According to r2SCAN, K2NpF8 (space group I4/mmm) (remark: the magnetic order is undecided) has a magnetization M of 0.09 μB/atom.

According to r2SCAN, LaB3O6 (space group P21) has a magnetization M of 0.00 μB/atom.

At the r2SCAN level, MoNiP (space group P-62m) shows a magnetization M of 0.00 μB/atom.

At the r2SCAN level, SrLaMgOsO6 (space group R3) shows a magnetization M of 0.00 μB/atom.

According to r²SCAN+rVV10, NiMn2VO6 (space group R-3) (remark: the magnetic order is undecided) has a magnetization M of 0.50 μB/atom.

At the r²SCAN+rVV10 level, B2SeS (space group R3m) shows a magnetization M of 0.00 μB/atom.

In the lab, CrFeCoAl (alloy, Pm-3m) shows a saturation moment per atom of 0.5175 μB (saturation magnetization at 5 K). At the r2SCAN level, quaternary Heusler CrFeCoAl shows a magnetization M of 0.50 μB/atom.

At the r2SCAN level, TiSCl (space group I-4m2) shows a magnetization M of 0.00 μB/atom.